Calculated properties

When Mg8In3 (space group C2/m) is calculated with DFT-r2SCAN, the ΔHf is -0.09 eV per atom. When β-lutetium borate is calculated with DFT-PBEsol, the volume is 11.2 Å³ per atom. Experimentally, LuBO3 (R-3c) has a volume of 11.31 Å³/atom (diffraction). We ran vdW-DF-cx on a sulfur-for-tellurium substitution in AgInSeTe (space group R3m) (on 1 of 7 sublattice sites) (remark: doubtful: it includes the strain energy of another functional's geometry) and found that its substitutional energy is -0.80 eV. We ran DFT-HSE06 on a chlorine-for-oxygen substitution (site 2 of 3) in BaSrPtO3 (space group C2/m) (on 1 of 18 sublattice sites) and found that its calculated largest spacing between adjacent energy levels near the Fermi level is 1.638 eV and its calculated HOMO-LUMO energy gap ΔEHL is 0.000 eV. We ran DFT-HSE06 on Hf2Co12P7 (space group P-6) and found that its electronic density of states near the Fermi level (within about 0.4 eV) is 0.208 states/eV per atom, its spin polarization ratio near the Fermi energy is 57.01 % and its largest local spin magnetic moment μ_spin is 1.731 Bohr magnetons. When a lanthanum-for-strontium substitution in BaSrSnO4 (space group Cmcm) (on 1 of 6 sublattice sites) is calculated with vdW-DF3-opt2, the calculated largest spacing between adjacent energy levels near the Fermi level is 2.510 eV and the calculated HOMO-LUMO energy gap ΔEHL is 0.000 eV. We ran DFT-PBEsol on the (10-10) SrAu2AgZn2 surface (space group P-3m1) (t_film = 7.7 Å) and found that its work function is 4.40 eV. We ran DFT-r2SCAN on a neutral N interstitial in TiWAl6 (space group C2/m) (24-atom cell) and found that its max. displacement of host atoms is 0.086 Å. We ran PBEsol+D3 on a neutral indium vacancy (site 7 of 8) in In8P7Sb (space group R3m) (simulation box of 48 atoms) and found that its calculated HOMO-LUMO energy gap ΔEHL is 0.000 eV. When Cd substituting for Al in CaZn4Al2 (space group I4/mmm) (1 in 8) is calculated with HISS, the electronic density of states near the Fermi level (within about 0.4 eV) is 0.305 states/eV per atom. When a (010) surface slab of HfCo6Zn5 (around 12 Å thick, {110} surface in the parent cubic setting, substitutional Hg on the outermost Zn sites) is calculated with DFT-HSE06, the calculated band gap is 0.00 eV. We ran DFT-HSE06 on a silicon-for-oxygen substitution in rock-salt barium monoxide (6.25% Si-doped) and found that its calculated largest spacing between adjacent energy levels near the Fermi level is 0.999 eV, its calculated HOMO-LUMO energy gap ΔEHL is 0.000 eV, its net spin magnetic moment per cell is 2 Bohr magnetons and its largest local spin magnetic moment μ_spin is 0.482 Bohr magnetons. Measurements on undoped BaO (Fm-3m) find a band gap of 3.95 eV. When the (11-20) CoPt3Cu3 surface (space group R3m) (t_film = 4.0 Å) is calculated with MACE-MPA-0 (machine-learned potential), the surface energy σ is 1.80 J/m2. When the (110) Y2NiIn surface (space group P4/mmm) (t_film = 9.6 Å) is calculated with DFT-PBEsol, the work function is 3.37 eV. When a titanium-for-chromium substitution in CrSbSe3 (chromium antimony triselenide) (space group Pnma) (on 1 of 8 sublattice sites) is calculated with DFT-r2SCAN, the net spin magnetic moment per cell is 22 Bohr magnetons and the largest local spin magnetic moment μ_spin is 3.163 Bohr magnetons. When the (010) Rb2CaZn2Se4 surface (space group C2/m) (t_film = 8.2 Å) is calculated with DFT-HSE06, the calculated band gap is 2.06 eV. When BaSrScTiO6 (space group F-43m) is calculated with DFT-PBEsol (remark: doubtful: the cell and its end members may not have kept one structure), the alloy formation enthalpy from the Fm-3m parent compounds Ba2ScTiO6 and Sr2ScTiO6 is 4.843 meV per atom. When Y3Al (space group Pm-3m) is calculated with PET-OMat-S (machine-learned potential), the volume is 27.3 Å³ per atom. When the (101) Pt5PdZn4 surface (space group P4/mmm) (t_film = 11.1 Å) is calculated with DFT-HSE06, the calculated band gap is 0.00 eV. We ran r²SCAN+D3(BJ) on a nanosheet of HfPtSe2Te2 (space group Cm) (1 monolayer) (remark: doubtful) and found that its electron affinity is 4.70 eV. When Ir4Rh (space group C2/m) is calculated with r²SCAN+SOC, the electronic density of states near the Fermi level (within about 0.4 eV) is 0.962 states/eV per atom. We ran DFT-HSE06 on a (10-10) film of Sr2Pt3Zn6 (about 13 Å thick (on the ordered crystal's own axes), with Ag for the outermost Pt) and found that its calculated band gap is 0.00 eV. We ran DFT-PBEsol on Fe7Ir (space group I4/mmm) (remark: without LO-TO splitting) and found that its highest optical phonon frequency at Γ is 300 cm⁻¹. When a nanosheet of Hf3Ta2Se10 (space group C2/m) (2-layer slab) is calculated with BEEF-vdW, the work function is 5.40 eV. When the (110) W8Cr surface (space group I4/mmm) (t_film = 13.2 Å) is calculated with r²SCAN+rVV10, the surface energy σ is 3.85 J/m2. When the (110) surface of RuFeIrSi (space group F-43m) (6.2 Å film) is calculated with DFT-r2SCAN, the work function is 4.82 eV. When the (001) Ag4Zn2Ga5 surface (space group C2/m) (t_film = 18.9 Å) is calculated with DFT-PBEsol, the work function is 4.58 eV. When TaWGe2Si2 (space group P4/mmm) is calculated with SevenNet-l3i5 (machine-learned potential), the bulk modulus B is 189 GPa. We ran rVV10 on a nanosheet of Ag2RhCl6 (space group R-3) (1 monolayer) and found that its work function is 6.90 eV. We ran DFT-PBEsol on the (100) YVGe surface (space group P4/nmm) (t_film = 9.6 Å) and found that its work function is 3.57 eV. When the (11-20) surface of Ti4SnC2Se (space group P-6m2) (6.4 Å film) is calculated with r²SCAN+rVV10, the electronic density of states near the Fermi level (within about 0.2 eV) is 0.630 states/eV per atom. We ran DFT-PBEsol on the (11-20) LiRuO3 surface (space group R3c) (t_film = 5.0 Å) and found that its average nearest-neighbor distance is 1.854 Å, its height difference between the highest and lowest nuclei in the film is 4.457 Å and its shortest nearest-neighbor distance is 1.749 Å.